Computed values

C15 GdPt₂ | r2SCAN+D3 | formation energy -1.15 eV/atom; vs lab value: formation enthalpy = -299.9 kJ/mol (powder, direct synthesis calorimetry)
holmium orthovanadate (I4₁/amd) | GGA-PBE | volume 13.4 Å³/atom; vs lab value: volume = 12.98 Å³/atom (diffraction)
GdAg2 (I4/mmm) | RPBE | lattice constant a 3.837 Å | lattice constant c 9.513 Å; vs lab value: a = 3.726 Å (C11 type)
red bronze KMo₃O₉ (C2/m) | DFT-LDA | calculated band gap 0.71 eV